First-principles data

PBEsol gives CoO8Ti4 in #12 a theoretical band gap of 0.00 eV.
LDA gives Cd4GeO8Si in #10 (+0.8% biaxial strain in the (010) plane) an orientationally averaged effective hole mass (harmonic average) of 1.951 m_e.
PBEsol predicts that Ir2O12Sb5 in #12 has a cell volume per atom of 13.0 Å3/atom.
mBEEF gives CoNiRu4Ta2 in #123 (-3% uniaxial strain along [001], other dimensions held) (remark: doubtful) a total energy per atom referenced to zero strain of 16.10 meV/atom.
LAK predicts that CsNa2OSe3Ta in #8 has an orientationally averaged effective hole mass (harmonic average) of 1.237 m_e.
rVV10 predicts that alpha-O (at 4.5 GPa) (remark: doubtful) has an orientationally averaged effective hole mass (harmonic average) of 3.088 m_e.
r²SCAN gives Fe2Ni5Pd in #47 a theoretical band gap of 0.00 eV.
r²SCAN+D3(BJ) gives C18H12Br4 in #2 (at 6 GPa) (remark: without LO-TO splitting) a highest Γ-point phonon frequency of 3257 cm-1.
HSEsol gives Pt7Ta6 in #166 a cell volume per atom of 16.1 Å3/atom.
PBE+U gives AgCo2NaO3 in #15 a cell volume per atom of 13.0 Å3/atom.
vdW-DF3-opt1 predicts that Ni2Se3 in #166 has a DOS near E_F (about ±0.2 eV) of 0.482 states/eV per atom.
Experimentally, GeHgSe4Sr (Ama2) has an optical gap of 2.42 eV (at an unstated temperature). HLE17 predicts that GeHgSe4Sr in #40 has a theoretical minimum direct band gap of 1.717 eV.